Computed values

| Formula | Symmetry | Case | Method | V/N [Å³ per atom] | experiment |
|---|---|---|---|---|---|
| ScGa$_{5}$N$_{6}$ | Cm | - | PET-OMAD-S (machine-learned potential) | 12 | - |
| Ta4AlTe4Se4 | F-43m | - | DFT (r2SCAN) | 25 | - |
| CaBe$_{2}$Ge$_{2}$ | P4/nmm | - | PET-MAD-S 1.6 (machine-learned potential) | 16 | volume 16.03 Å³/atom (diffraction) |
| Fe$_{2}$IrPd$_{3}$Ni$_{2}$ | Pmmm | - | MACE-MPA-0 (machine-learned potential) | 14 | - |
| Y$_{2}$O$_{2}$Te (yttrium oxytelluride) | I4/mmm | - | RPBE | 20 | - |
| PbSnI$_{6}$ | R3 | -0.8% [11-20] uniaxial strain | r²SCAN+D3(BJ) | 42 | - |
| Si (silicon) | - | - | DFT (r2SCAN) | 20 | volume 20.02 Å³/atom (298 K, diffraction) |
| ZrSi$_{2}$O$_{6}$ | C222 | +2.4% isotropic strain within the (001) plane | DFT-LDA | 17 | - |
| cubic cesium lead tribromide | Pm-3m | -0.8% [111] uniaxial strain | DFT (PBEsol) | 42 | unstrained CsPbBr3 (Pm-3m): volume 40.45 Å³/atom (diffraction) |
| AgCu3Se2 | R-3m | - | DFT (r2SCAN) | 17 | - |
| fully lithiated graphite (LiC$_{6}$) | - | -3% isotropic strain within the (0001) plane | GFN1-xTB (tight binding) | 8 | - |
| Sc$_{2}$ZnGeO$_{6}$ | P-6m2 | - | rigid-ion Morse (force field) | 12 | - |
| PbSrHf$_{2}$O$_{6}$ | Fm-3m | - | SevenNet-l3i5+D3(BJ) (machine-learned potential) | 14 | - |
| In$_{2}$Te$_{3}$ (diindium tritelluride) | Imm2 | +1% [001] uniaxial strain | PBE+D3(BJ) | 36 | unstrained In2Te3 (F-43m): volume 35.18 Å³/atom (diffraction) |
| Heusler LuCu$_{2}$In | - | - | SevenNet-0 (machine-learned potential) | 18 | volume 17.24 Å³/atom (diffraction) |
| RuCoZr$_{2}$Si$_{8}$ | P2/m | under an applied pressure of 2.5 GPa | PET-OMat-S (machine-learned potential) | 16 | - |
| Al$_{4}$C$_{2}$Ge | R3m | - | DFT (PBE) | 15 | - |
| ZrTiSe$_{4}$ | P-4m2 | under an applied pressure of 2 GPa | DFT (PBE) | 23 | ZrTiSe4 (P2/m) at ambient pressure: volume 23.13 Å³/atom (diffraction) |
| GeSi$_{4}$ | R3m | +3% [0001] uniaxial strain | SevenNet-0 (machine-learned potential) | 21 | - |
| In$_{2}$SbI | P6$_{3}$mc | - | PBE+D3(BJ) | 40 | - |
| Ir$_{6}$GeAs | R-3m | - | PET-OMat-S (machine-learned potential) | 15 | - |
| GeSi$_{3}$O$_{8}$ | Immm | -1.5% isotropic strain within the (010) plane | PET-OMat-S (machine-learned potential) | 8 | - |
| CdZn$_{5}$O$_{6}$ | P3m1 | under an applied pressure of 12 GPa | PET-OMat-S (machine-learned potential) | 12 | - |
| Ge$_{13}$Si | R3m | -1.5% isotropic strain within the (10-10) plane | DFT (r2SCAN) | 22 | - |